First-principles data

BaMgF4 [Cmc21] by PBEsol, at 300 K with vibrations, on the crystal relaxed again in that -> volume per atom 14.8 A^3/atom [measured: volume 14.44 Å³/atom (100 K, diffraction)]
zabuyelite (lithium carbonate) [No. 15] by B3LYP -> volume per atom 9.9 A^3/atom [measured: volume 9.74 Å³/atom (diffraction)]